| Crystal | Symmetry | System | expt. | Functional | Remark | Result |
|---|---|---|---|---|---|---|
| NaCl-type KH | - | - | - | GW (G₀W₀@PBE) | - | theoretical band gap 5.89 eV |
| Sn2Pb2SeS3 | P4/mmm, tetragonal | - | - | BLYP | - | volume 28.9 Å³/atom |
| L12 PdCu3 (111) surface | - | 4.3 Å film | - | DFT (LDA) | doubtful: it includes the strain energy of another functional's geometry | surface energy 2.00 J/m2 |
| K | Im-3m, cubic | - | - | DFT-PBEsol | - | density of states within about 0.2 eV of the Fermi level 0.727 states/eV per atom; mean Fermi velocity 8.380 10⁵ m/s |
| GeSiO4 | Cmmm | Al substituting for Si, 1 in 4 | - | PET-OMat-S (machine-learned potential) | - | substitution energy 0.92 eV |
| Zn2GeS4 (101) surface | I-42m, tetragonal | 14.0 Å film | - | DFT-PBE | - | electron affinity 3.63 eV |
| HfTi4N5 | C2/m, monoclinic | substitutional S impurity at the N site (next to 1 Hf and 5 Ti), 1 in 15 | - | DFT-PBE | - | density of states within about 0.4 eV of the Fermi level 0.410 states/eV per atom |
| W3MoSe4Te4 | Pm | Cl substituting for Te (site 3 of 4), 1 in 8 | - | rVV10 | - | theoretical gap between filled and empty levels 0.000 eV |
| PdNiSi2 | Pmn21 | (100) surface, 10.2 Å film | - | DFT-r2SCAN | - | surface energy 1.64 J/m2 |
| Ca4Si6BC | R3 | - | - | PET-MAD-S 1.6 (machine-learned potential) | - | shear modulus (Hill average) 35.82 GPa; Young's modulus (Hill average) 93.11 GPa; highest zone-centre vibration of the computed cell 607.8 cm⁻¹; energy of mixing from Ca2Si3C and Ca2Si3B in the R32 structure -9.984 meV/atom |
| WMoSe3Te | Pmn21 | sheet, 1 layer | - | r²SCAN+rVV10 | doubtful | electron affinity 4.03 eV |
| WSSe | - | substitutional P impurity at the S site in a sheet, 1 in 12 | - | PBE0@PBE | - | theoretical widest gap near the Fermi level 1.714 eV; theoretical gap between filled and empty levels 1.171 eV; net spin moment of the cell 1 μB; largest spin moment on one atom 0.144 μB |
| CoCuAl2 | Cmmm, orthorhombic | - | - | EAM (force field) | - | lowest optical phonon at the zone centre (negative if imaginary) -145.4 cm⁻¹ |
| Sr2HfZrO6 (100) surface | I4/m, tetragonal | 5.7 Å film | - | DFT-r2SCAN | - | electron affinity 1.27 eV |
| Co2PdNi2 | I4mm, tetragonal | - | - | DFT (LDA) | - | magnetic moment 0.98 μB/atom |
| MnNi2 | - | film with its surfaces parallel to the (110) planes, about 8 Å thick | - | WC | - | density of states within about 0.2 eV of the Fermi level 1.176 states/eV per atom; spin polarisation near the Fermi level -13.92 %; largest spin moment on one atom 3.767 μB |
| rock-salt TiN | Fm-3m | (001) surface, 4.2 Å film | - | rev-vdW-DF2 | doubtful: it includes the strain energy of another functional's geometry | surface energy 1.62 J/m2 |
| CdTiBr3Cl3 | - | isolated sheet | - | DFT-PBE | - | ionization potential 7.34 eV |
| alpha-GeS | - | isolated sheet, 2 layers | - | rev-vdW-DF2 | doubtful | cleavage energy 0.52 J/m2 |
| RbPb2AsBr2 | P-6m2, hexagonal | - | - | DFT-r2SCAN | - | formation energy -1.01 eV/atom |
| CuZnO2 | P-4m2, tetragonal | - | - | DFT-PBE | - | lattice constant a 3.198 Å; lattice constant c 4.708 Å |
| WMoN2 (11-20) surface | P3m1, trigonal | 8.7 Å film | - | PET-OMat-S (machine-learned potential) | - | surface energy 1.24 J/m2 |
| alpha′-FeCo | - | - | volume = 11.66 Å³/atom (diffraction) | DFT-PBEsol | - | volume 11.0 Å³/atom |
| Ga5P4As | I-4 | Ge substituting for As, 1 in 4 | - | SevenNet-0 (machine-learned potential) | - | substitution energy 0.73 eV |
| Y2ScAlN4 | Cm, monoclinic | - | - | PET-OMat-S (machine-learned potential) | - | elastic Debye temperature 438.3 K |
| Nb2SSe3 | P3m1, trigonal | substitutional N impurity at the S site, 1 in 4 | - | optB88-vdW | doubtful: it includes the strain energy of another functional's geometry | substitution energy 1.34 eV |
| Hf3Rh3Si2Ge | P-6 | - | - | DFT-PBEsol | - | density 11.51 g/cm³; mean distance to the nearest neighbour 2.557 Å; lattice constant a 6.495 Å; lattice constant c 3.841 Å; mean distance from Ge to its 9 nearest neighbours 2.682 Å; mean distance from Si to its 9 nearest neighbours 2.602 Å |
| GeSi2N4 (010) surface | P21/m, monoclinic | 5.9 Å film | - | DFT-PBEsol | - | electron affinity 4.55 eV |
| Ir4Cd (10-11) surface | R-3m, rhombohedral | 9.5 Å film | - | DFT (LDA) | doubtful: it includes the strain energy of another functional's geometry | surface energy 3.06 J/m2 |
| covellite CuS | P63/mmc, hexagonal | neutral S-site vacancy (4-fold site), 36-atom cell, S-rich | - | PET-MAD-S 1.6 (machine-learned potential) | - | formation energy 1.72 eV |
| TaNb2V3N6 | Amm2, orthorhombic | - | - | WC | - | density of states within about 0.4 eV of the Fermi level 0.313 states/eV per atom |
| SrHfO3 | Pnma | neutral Hf vacancy, 40-atom cell | SrHfO3 (Pnma): band gap = 6.1 eV (film, spectroscopic ellipsometry) | DFT-r2SCAN | - | theoretical widest gap near the Fermi level 3.858 eV; theoretical gap between filled and empty levels 0.000 eV |